Calculated properties

HfZrNiCo [F-43m] was studied in WC, where its calculated bandgap equals 0.00 eV.
Within GGA-PBEsol, rhombohedral AlPtBa2 [R3m] is found to have a calculated bandgap of 0.00 eV.
monoclinic PS [C2/m] (fixed AsS cell) was studied in DFT-LDA, where its calculated bandgap equals 0.00 eV.
Within HSE06 hybrid DFT, rhombohedral Ag2ScNaCl6 [R3] (P = 6 GPa) is found to have a calculated bandgap of 4.58 eV.
rhombohedral Al4CdSb4Se [R3m] (ε = +2.4% along [11-20], all other strain components zero) was studied in HSE06 hybrid DFT, where its calculated bandgap equals 1.43 eV.
An atomically thin sheet of titanium(III) chloride (TiCl3) (uniaxial strain of +4% parallel to the shortest primitive vector) was studied in WC, where its calculated bandgap equals 0.00 eV.
Within SCAN, cubic SnIr7 [Fm-3m] is found to have a calculated bandgap of 0.00 eV.
Within HSE06 hybrid DFT, tetragonal AlNaSe2 [I-42d] (-0.8% [110] uniaxial strain) is found to have a calculated bandgap of 3.71 eV.
Measurements on NbCuN2 (R-3m) find an optical gap of 1.3 eV (optical absorption onset). rhombohedral NbCuN2 [R-3m] was studied in SCAN, where its calculated bandgap equals 0.57 eV.
Within HSE03, orthorhombic NiCo5Mo2 [Amm2] is found to have a calculated bandgap of 0.00 eV.
Within HSE06 hybrid DFT, triclinic Sc2Y5LaO12 [P1] (P = 9 GPa) is found to have a calculated bandgap of 6.23 eV.
UH2O4 [Cmce] was studied in GGA-PBEsol, where its calculated bandgap equals 1.77 eV.
Within HSE12, Mg4ZnCdO6 [C2] (+2% uniaxial strain along [010], other dimensions held) is found to have a calculated bandgap of 4.04 eV.
In the lab, SnS2 (hexagonal, P-3m1) shows a band gap of 2.3 eV. Within vdW-DF-cx, rhombohedral tin(IV) sulfide (SnS2) [R-3m] is found to have a calculated bandgap of 0.67 eV.
cubic AuNaKRbF6 [F-43m] was studied in HSEsol, where its calculated bandgap equals 0.00 eV.
Within DFT-LDA, hexagonal AlPtZr [P-62m] (-3% [1-100] uniaxial strain) is found to have a calculated bandgap of 0.00 eV.
In the lab, Al2O3 (phase not stated) shows a band gap of 8.8 eV (approximate). Within HSE06 hybrid DFT, orthorhombic aluminum oxide (Al2O3) [Pnma] is found to have a calculated bandgap of 5.29 eV.
Within HSE06 hybrid DFT, orthorhombic In2Ga2B2AsSb5 [Pmm2] is found to have a calculated bandgap of 0.40 eV.
SrMgZn2In2 [P-3m1] was studied in GGA-PBEsol, where its calculated bandgap equals 0.00 eV.
Within HSE06 hybrid DFT, cubic YPb2SbO6 [Fm-3m] (fixed Ba2YSbO6 cell) is found to have a calculated bandgap of 3.62 eV.
monoclinic Sn2In5 [C2/m] (+1% [100] uniaxial strain) was studied in GGA-PBEsol, where its calculated bandgap equals 0.00 eV.
Within sX-LDA, C26H8F4N4S2 [P21/c] (at 0.5 GPa) is found to have a calculated bandgap of 0.48 eV.
Within r2SCAN meta-GGA, Sr4PdAu3 [Pmm2] (+0.75% uniaxial strain along [001]) is found to have a calculated bandgap of 0.00 eV.
MAX-phase InZr2N was studied in HSE06 hybrid DFT, where its calculated bandgap equals 0.00 eV.